DFT results

fluorite-type SrCl2 [Fm-3m]
functional: PET-MAD-S 1.6 (machine-learned potential)
polycrystalline longitudinal elastic wave velocity v_l: 4.362 km/s
polycrystalline transverse sound velocity: 2.199 km/s
Debye temperature derived from elastic moduli: 240.4 K
experiment: longitudinal speed of sound = 4.284 km/s (fluorite, single crystal, 298 K, isotropic Hill average from single-crystal elastic constants, Brillouin scattering), transverse speed of sound = 2.25 km/s (195 K, orientational average), Debye temperature = 238.4 K (fluorite, 300 K, from elastic constants, Hill average from single-crystal constants)

TiMo2RuN2 [Imm2]
functional: r2SCAN
calculated energy gap: 0.00 eV

InAlP2 [P-4m2]
functional: r2SCAN
electron band mass: 0.32 m_0

Cu2In5Sn [P4mm]
functional: r2SCAN
lattice constant a: 3.156 Å
c lattice constant: 17.66 Å
mass density: 7.739 g cm⁻³
average nearest-neighbor distance: 2.908 Å
average nearest-neighbor distance around Cu (CN = 12): 2.936 Å

palladium nickel silicide (PdNiSi2) [Pmn2_1]
functional: PBE
ΔH_f: -0.46 eV per atom

HfSSe [P3m1]
functional: PBE+D3(BJ)
compression modulus: 38 GPa

TaWS2Se2 [Pm]
functional: PBE+D3(BJ)
mean atomic volume: 19.3 Å^3/atom

Mo2S2TeSe [R3m], 2 + 2 superlattice
functional: PBE+D3(BJ)
C44: 22.78 GPa
Voigt-Reuss-Hill Poisson ratio ν_VRH: 0.217